Calculated properties

- In3GaAl2Sb6 (Pmm2): mBJ theoretical min. direct gap 0.826 eV
- MgAg2HfTe4 (I-42m): PET-MAD-S 1.6 (machine-learned potential) average volume per atom 33 Å3/atom
- SrHg2In2 (I4/mmm), constrained to the SrHg2Al2 lattice: HSE12s (remark: without LO-TO splitting) highest phonon wavenumber at q = 0 (without LO–TO splitting) 172 cm^-1
- Hf2ZrGeO8 (C222): r2SCAN+D3(BJ) (remark: doubtful: it includes the strain energy of another functional's geometry) E_form -3.2 eV per atom
- Hf2Sn (Cmmm), +2% biaxial strain in the (100) plane: r2SCAN largest Hf–ligand distance in the first coordination shell 3.311 Å, ε⊥ (normal to the (100) plane) -2.188 %
- LiZrCu4 (F-43m): r2SCAN average DOS within approximately ±0.2 eV of the Fermi level 0.553 states/eV per atom
- NaAcTe2 (P6_3/mmc): PBEsol E_form -1.3 eV per atom
- BeTa (Cmcm), constrained to the BeZr lattice: PBEsol+SOC average DOS within approximately ±0.2 eV of the Fermi level 0.805 states/eV per atom, mean carrier speed at the Fermi energy 3.806 10⁵ m/s
- ScGe2SbTe5 (Cm): PET-OMat-S (machine-learned potential) E_form -0.4 eV per atom
- Lu2N (P-3m1): r2SCAN+rVV10 E_form -1.3 eV per atom
- LiAgZnIn (F-43m), constrained to the PdAgZnIn lattice: HSE12 average DOS within approximately ±0.2 eV of the Fermi level 0.197 states/eV per atom, mean carrier speed at the Fermi energy 15.23 10⁵ m/s
- Sn2GeSe3 (P3m1): r2SCAN elastic constant C33 26.78 GPa, elastic constant C44 22.70 GPa, Poisson's ratio from the Hill-averaged bulk and shear moduli 0.257, polycrystalline longitudinal elastic wave velocity vl 3.120 km/s, aggregate shear-wave velocity VS 1.783 km/s, θD^el 197.9 K
- ordered Zr0.5Ti0.5V2Mo3 (C2/m): HSE06 average DOS within approximately ±0.4 eV of the Fermi level 0.812 states/eV per atom
- NbW4VC6 (P-6m2): rMS-RPBEl average DOS within approximately ±0.4 eV of the Fermi level 0.423 states/eV per atom
- Li2ZnCl2Br2 (Cmmm): PBEsol average electron effective mass 0.52 mₑ
- MgSnO3 (P21/m), -2.4% uniaxial strain along [010], other dimensions held: PBEsol strain energy Es 5.987 meV/atom, tension-positive uniaxial stress -6.191 GPa
- ordered K1.25Li0.75O (P-43m): rMGGAC average electron effective mass 0.50 mₑ
- ordered Cd0.2Zn0.8Se0.8Te0.2 (Cm): PBEsol average volume per atom 24 Å3/atom
- chalcopyrite CGSe, at a pressure of 2 GPa: PBEsol average volume per atom 21 Å3/atom; vs measured: CuGaSe2 (I-42d) at ambient pressure: volume = 21.76 Å³/atom (293 K, diffraction)
- Pb5ZnS6 (P-3m1): PBEsol elastic constant C11 70.38 GPa, elastic constant C12 68.62 GPa, elastic constant C13 51.25 GPa, elastic constant C33 94.97 GPa, elastic constant C44 34.00 GPa
- InGa4BAs6 (P3m1): r2SCAN lowest Γ-point phonon frequency excluding acoustic modes (imaginary reported as negative) 36.96 cm^-1
- MgCeSn (I4/mmm): r2SCAN magnetic moment 0.4 μ_B/atom
- CaPtH4 (Immm): MS2 hole effective mass mh* harmonically averaged over directions 0.573 mₑ
- ScAuSn (P6_3mc): PBEsol average DOS within approximately ±0.2 eV of the Fermi level 0.243 states/eV per atom, direction-averaged Drude plasma frequency 1.790 eV, ħω_p,ab 1.972 eV, c-axis Drude plasma frequency 1.355 eV, ⟨ρλ⟩ (orientational average) 66.45 10⁻¹⁶ Ω m², in-plane ρ0 × λ (⊥ c) 57.91 10⁻¹⁶ Ω m²
- Sc2ZrZnCu2Al3 (Amm2): HSE06 average DOS within approximately ±0.2 eV of the Fermi level 0.444 states/eV per atom
- Ca3Cd2 (P-3m1): optPBE-vdW average volume per atom 33 Å3/atom
- ordered Hf0.5Zr0.5Cu (P4mm): PET-OMAD-S (machine-learned potential) average volume per atom 17 Å3/atom
- Sr2HfPtO6 (C2/m), under biaxial strain of +3% in the (001) plane: GAM mean clamped-ion dielectric constant 5.637, polarization-averaged long-wavelength refractive index 2.374
- Ca2Zn3Al (Cm): HSE06 E_form -0.3 eV per atom
- MgGa2SeS2Te (P1): PBEsol+D3(BJ) average electron effective mass 0.21 mₑ
- NbW3CN3 (Amm2): PBEsol bulk resistivity at room temperature 24 uOhm cm
- Ru2ZrN (Cmmm): HISS average volume per atom 14 Å3/atom